{"formula": "Hf2Li", "sg": "#139", "xc": "PET-OMat-S (machine-learned potential)", "lowest optical phonon at the zone centre (negative if imaginary) [cm⁻¹]": 123.0}
{"formula": "zinc-blende SiGe", "sg": "F-43m", "case": "-0.8% biaxial strain in the (001) plane", "xc": "DFT-LDA", "volume [Å³ per atom]": 20.9}
{"formula": "Ru4SiTi3", "sg": "#229", "xc": "DFT (PBEsol)", "volume [Å³ per atom]": 13.6}
{"formula": "PtS", "sg": "P42/mmc", "xc": "HSE06@PBE", "calculated smallest direct gap [eV]": 1.677, "experiment": "optical gap = 0.8 eV (300 K, direct)"}
{"formula": "CHfNTi", "sg": "#156", "xc": "MACE-MPA-0 (machine-learned potential)", "elastic constant C44 [GPa]": 93.05, "Poisson's ratio (Hill average)": 0.260, "longitudinal speed of sound in a polycrystal [km/s]": 6.577, "transverse speed of sound in a polycrystal [km/s]": 3.745, "elastic Debye temperature [K]": 555.1, "experiment": "CHfNTi (alloy, Fm-3m): Poisson's ratio = 0.21 (sound velocity)"}
{"formula": "N2Sr2Zn", "sg": "#139", "xc": "DFT (PBEsol)", "elastic constant C44 [GPa]": 22.30, "highest zone-centre vibration of the computed cell [cm⁻¹]": 662.7, "Poisson's ratio (Hill average)": 0.279, "longitudinal speed of sound in a polycrystal [km/s]": 5.050, "transverse speed of sound in a polycrystal [km/s]": 2.796, "elastic Debye temperature [K]": 349.9}
{"formula": "Ag3Sn", "sg": "#221", "xc": "DFT (r2SCAN)", "density of states within about 0.2 eV of the Fermi level [states/eV per atom]": 0.301, "mean Fermi velocity [10⁵ m/s]": 11.88}
{"formula": "GePtZr", "sg": "#216", "case": "(111)-plane biaxial strain: -1%", "xc": "DFT (PBEsol)", "lattice constant a [Å]": 6.104, "density [g/cm³]": 10.48, "mean distance to the nearest neighbour [Å]": 2.636, "shortest distance from Ge to its first shell of neighbours [Å]": 2.634, "longest distance from Ge to its first shell of neighbours [Å]": 2.671, "strain normal to the (111) plane [%]": 0.837}
{"formula": "ordered Cd0.75Zn0.25S", "sg": "#115", "xc": "PET-OMAD-S (machine-learned potential)", "shear modulus (Hill average) [GPa]": 19.95, "Young's modulus (Hill average) [GPa]": 54.19, "elastic constant C11 [GPa]": 96.72, "elastic constant C12 [GPa]": 36.89, "elastic constant C13 [GPa]": 56.50, "elastic constant C33 [GPa]": 81.23}
{"formula": "AlAs2B", "sg": "#115", "case": "under an applied pressure of 2 GPa", "xc": "DFT (r2SCAN)", "volume [Å³ per atom]": 17.8}
{"formula": "L12 Pd3Ti", "xc": "LAK", "mean Fermi velocity [10⁵ m/s]": 2.463}
{"formula": "ordered Mg0.75Zn0.25S", "sg": "#215", "xc": "PET-OMAD-S (machine-learned potential)", "shear modulus (Hill average) [GPa]": 19.65, "Young's modulus (Hill average) [GPa]": 53.17, "highest zone-centre vibration of the computed cell [cm⁻¹]": 337.6, "energy of mixing from ZnS and MgS in the F-43m structure [meV/atom]": 10.22, "Poisson's ratio (Hill average)": 0.353, "longitudinal speed of sound in a polycrystal [km/s]": 5.824}